Q: What does GGA-PBEsol give for galena (lead(II) sulfide)?
A: The volume is 25.7 Å³/atom.
When it is measured, the volume is 26.15 Å³/atom (diffraction).

Task: estimate the GGA-PBEsol result for NaMoC3 (space group Pm-3m).
Answer: computed band gap 0.00 eV

Q: What does GFN1-xTB (tight binding) give for NbTi3C4 (space group Pmmm)?
A: The volume is 9.3 Å³/atom.

Q: What does PET-OMat-S (machine-learned potential) give for CuTa (space group P-6m2) (remark: without LO-TO splitting)?
A: The highest zone-center phonon is 214 cm-1.

Q: What does B3LYP give for MoSnS3Se (space group P3m1)?
A: The computed band gap is 0.00 eV.

Task: estimate the SevenNet-l3i5+D3(BJ) (machine-learned potential) result for InGa3Se4 (space group P3m1).
Answer: lowest optical phonon at the zone centre (negative if imaginary) 16.07 cm⁻¹

Task: estimate the PBE+D3 result for rock-salt sodium bromide (at 4.5 GPa).
Answer: computed band gap 4.66 eV
In experiments on NaBr (Fm-3m) at ambient pressure, the band gap is 7.4 eV.

Task: estimate the HSE06 result for Pb3Se2Te (space group C2/m) (Immm order) (remark: doubtful: it includes the strain energy of another functional's geometry).
Answer: energy relative to the C2/m order 5.665 meV/atom

Q: What does SevenNet-l3i5 (machine-learned potential) give for ordered HfGe0.5Si0.5O4 (space group I-4)?
A: The volume is 10.2 Å³/atom.

Q: What does r2SCAN+D3(BJ) give for SnSe2 (tin diselenide) (space group Ibam)?
A: The computed smallest direct gap is 1.844 eV.
Measurements on SnSe2 (CdI2 type, P-3m1) find a smallest direct gap of 1.62 eV (single crystal, 300 K, forbidden direct transitions, optical absorption edge).

Q: What does r2SCAN+rVV10 give for Sn5CdO6 (space group Pmm2) (-4.5% biaxial strain in the (001) plane)?
A: The density of states within about 0.4 eV of the Fermi level is 0.118 states/eV per atom.

Task: estimate the GGA-PBEsol result for Pb4MnS2Te3 (space group C2/m) (remark: doubtful: the gap is so narrow that the bands may be crossed or inverted).
Answer: computed band gap 0.14 eV

Q: What does vdW-DF-C09 give for InSb3S6 (space group R3m) (+4.5% shear strain between [11-20] and [1-100])?
A: The hole mass (harmonic mean over directions) is 0.793 m_e.

Q: What does GGA-PBE give for AgHf3 (space group Pm-3m)?
A: The density of states within about 0.2 eV of the Fermi level is 1.467 states/eV per atom.

Task: estimate the PBE+U result for NbBiLi2O6 (space group R-3).
Answer: hole mass (harmonic mean over directions) 2.451 m_e

Task: estimate the PBE0 result for Mg2SiO4 (space group Fd-3m).
Answer: computed smallest direct gap 7.407 eV
In experiments on Mg2SiO4 (forsterite, Pnma), the band gap is 8.8 eV (298 K, approximate value).

Q: What does GGA-PBE give for Al6Pt3Ir (space group P3m1)?
A: The density of states within about 0.2 eV of the Fermi level is 0.256 states/eV per atom.

Task: estimate the revPBE result for WO2 (tungsten dioxide) (space group P42/mnm) (on the lattice of SnO2).
Answer: computed band gap 0.00 eV

Q: What does PBE+D3(BJ) give for ordered GeS1.5Se0.5 (space group P3m1)?
A: The density is 4.413 g/cm³, the mean distance to the nearest neighbour is 2.447 Å, the lattice constant a is 3.458 Å, the lattice constant c is 11.64 Å and the mean distance from the Ge site to its 6 nearest neighbours is 2.455 Å.

Task: estimate the GGA-PBEsol result for GePbCSn (space group P3m1).
Answer: formation energy 0.79 eV/atom

Task: estimate the GGA-PBE result for Al (aluminum) (space group I41/amd).
Answer: volume 19.1 Å³/atom
As measured, Al (Fm-3m) has a volume of 16.41 Å³/atom (diffraction).

Task: estimate the GGA-PBEsol result for IrO2 (space group P42/mnm) (-2% uniaxial strain along [110]) (remark: without LO-TO splitting).
Answer: highest zone-center phonon 798 cm-1
When unstrained IrO2 (rutile, P42/mnm) is measured, the highest zone-centre phonon is 752 cm⁻¹ (Raman scattering).

Task: estimate the PBE+SOC result for Ru3LaSi2 (space group P6/mmm) (+1% biaxial strain in the (10-10) plane).
Answer: computed band gap 0.00 eV
Experiment gives unstrained Ru3LaSi2 (phase not stated) a band gap of 0 eV (a metal, no gap).

Q: What does SevenNet-0 (machine-learned potential) give for SnPbSr2O6 (space group Fm-3m)?
A: The formation energy is -1.92 eV/atom.